Relaxed structures from a DFT study of GaAs (F-43m) with P on 6.25% of the As sites (1.4×10²¹ cm⁻³); periodic array of neutral dopants, at the undoped r2SCAN lattice

They can include metastable forms, forms that only their symmetry keeps from distorting, and reference structures, such as a clean host or a free molecule. Many lattices were held, and may come from another functional.

A doped cell (Ga16As15P), relaxed in r2SCAN on the undoped crystal's lattice:
{"group": "I-43m", "cell": {"a": 11.336}, "sites": [["As", "6b", 0, 0, 0.5], ["As", "24g", 0.0003, 0.2492, 0.7508], ["Ga", "8c", 0.1218, 0.1218, 0.8782], ["Ga", "24g", 0.1254, 0.1254, 0.3745], ["P", "2a", 0, 0, 0]]}
